Computed values

Ba2Nb2O7 (C2/m)
functional: r²SCAN
hole mass (harmonic mean over directions): 2.732 m_e

nickel selenide (Fm-3m)
functional: HISS
remark: doubtful: a missing or small moment may come from starting with too little spin, or none
density of states within about 0.4 eV of the Fermi level: 0.484 states/eV per atom
highest zone-centre vibration of the computed cell: 219.4 cm⁻¹

YTaN2 (R-3m)
functional: HSE
density of states within about 0.2 eV of the Fermi level: 0.272 states/eV per atom
mean Fermi velocity: 7.199 10⁵ m/s
shear modulus (Hill average): 158.3 GPa
Young's modulus (Hill average): 394.9 GPa
elastic constant C11: 455.9 GPa
elastic constant C12: 143.5 GPa

Cs2H2SeS (Pm)
functional: r²SCAN
density: 3.199 g/cm³
mean distance to the nearest neighbour: 2.032 Å
mean distance from S to its nearest neighbour: 1.345 Å
mean distance from Se to its nearest neighbour: 1.468 Å

Cd3HgTe4 (P3m1)
functional: RS-DDH
calculated smallest direct gap: 0.866 eV
lab value: Cd0.75Hg0.25Te (alloy, F-43m): optical gap = 1.03 eV (film, electrodeposited, annealed at 300 C, optical absorption)

SrRhAs (P6_3/mmc)
functional: rSCAN
formation energy: -0.9 eV per atom

Li2CaOTe (P4/mmm)
functional: r²SCAN
hole mass (harmonic mean over directions): 0.627 m_e

RbVI3 (P6_3/mmc), keeping the CsVI3 lattice
functional: GGA-PBEsol
net magnetic moment: 0.6 μB per atom

Pd6GeSi2 (P-62m)
functional: GGA-PBEsol
calculated band gap: 0.0 eV

NaMgBN2 (I-4m2), uniaxial [001] strain of -2.25%, laterally clamped
functional: GGA-PBEsol
static dielectric constant: 6

W3Mo3Al2 (P-4m2)
functional: SOGGA
volume: 15 Å³ per atom

HfMoGa (I4mm)
functional: HSE
remark: without LO-TO splitting
highest zone-center phonon frequency: 205 cm⁻¹

CdBr3 (C2)
functional: r²SCAN
remark: doubtful: it relaxed to a cell whose proportions differ from the given one's by over 8%
static dielectric constant: 7

Ge7SSe5Te (R3m)
functional: GGA-PBEsol
elastic constant C13: 29.89 GPa
elastic constant C33: 56.41 GPa
elastic constant C44: 40.57 GPa
Poisson's ratio (Hill average): 0.225
longitudinal speed of sound in a polycrystal: 4.024 km/s
transverse speed of sound in a polycrystal: 2.397 km/s

A15 Cr3Pt
functional: r²SCAN
volume: 12 Å³ per atom
lab value: volume = 13.03 Å³/atom (diffraction)

AuSn2 (C2/m)
functional: mBEEF
remark: doubtful: it relaxed to a cell whose proportions differ from the given one's by over 8%
density of states within about 0.2 eV of the Fermi level: 0.410 states/eV per atom

Sr4Cd3AgIn4 (Pm)
functional: SevenNet-0 (machine-learned potential)
shear modulus (Hill average): 11.04 GPa
Young's modulus (Hill average): 29.82 GPa
highest zone-centre vibration of the computed cell: 110.8 cm⁻¹
energy of mixing from SrAgIn and SrCdIn in the Imm2 structure: -3.528 meV/atom
Poisson's ratio (Hill average): 0.350
longitudinal speed of sound in a polycrystal: 2.854 km/s

NaHCl2 (Pnnm)
functional: r²SCAN
density: 1.902 g/cm³
mean distance to the nearest neighbour: 1.865 Å
lattice constant a: 5.852 Å
lattice constant b: 6.867 Å
lattice constant c: 4.123 Å
mean distance from Cl to its nearest neighbour: 1.555 Å

AlB3N3P (R3m)
functional: MACE-MPA-0 (machine-learned potential)
remark: without LO-TO splitting
highest zone-center phonon frequency: 1083 cm⁻¹

δ′-niobium nitride (P6_3/mmc), uniaxial strain ∥ [0001]: +1.6%
functional: HSE
calculated band gap: 0.0 eV
lab value: unstrained NbN (phase not stated): band gap = 0 eV (a metal, no gap)

CaYB2O6 (R-3), keeping the BaYB2O6 lattice
functional: GGA-PBEsol
remark: doubtful: the average over energy may be far from the value at the Fermi level itself, and can even change the other way
density of states within about 0.2 eV of the Fermi level: 0.789 states/eV per atom

ZrTiZn10 (C2/m)
functional: rVV10
remark: doubtful: it includes the strain energy of another functional's geometry
energy of mixing from ZrZn5 and TiZn5 in the Cmmm structure: 6.014 meV/atom

AgAuO2 (Pmmm)
functional: DFT-LDA
remark: without LO-TO splitting
highest zone-center phonon frequency: 571 cm⁻¹

LaCuO3 (Ama2)
functional: HSE
lattice constant a: 5.409 Å
lattice constant b: 12.71 Å
lattice constant c: 4.027 Å
density: 6.008 g/cm³
mean distance to the nearest neighbour: 1.944 Å